Computed values

Lu$_{2}$CdS$_{4}$ [Fd$\bar{3}$m] / DFT-PBEsol (remark: doubtful) / theoretical electronic band gap 0.9 eV; vs lab value: band gap = 2.5 eV (powder, 300 K, optical)
YScSi2O7 [C2], +3% biaxial strain in the (010) plane / GW (G₀W₀@PBEsol) / theoretical electronic band gap 7.0 eV